At the DD-r2SCANH level, zinc aluminum selenide (R-3m, rhombohedral) (under biaxial strain of +1% in the (0001) plane) shows a calculated lowest direct band-gap energy E_dir of 2.568 eV. In the lab, unstrained ZnAl2Se4 (I-4) shows a band gap of 3.52 eV (13 K, optical energy gap).

At the r2SCAN+SOC level, KRb5Ag2Br4 (C2/m) shows a calculated lowest direct band-gap energy E_dir of 2.243 eV.

At the GW (G₀W₀@HSE06) level, rock-salt BaS (Fm-3m) (+1.6% biaxial strain in the (111) plane) shows a calculated lowest direct band-gap energy E_dir of 4.017 eV. In the lab, unstrained BaS (NaCl structure, Fm-3m) shows a smallest direct gap of 3.94 eV (2 K, at X).

According to r2SCAN50, K4NiPdTe4 (C2/m, monoclinic) has a calculated lowest direct band-gap energy E_dir of 3.981 eV.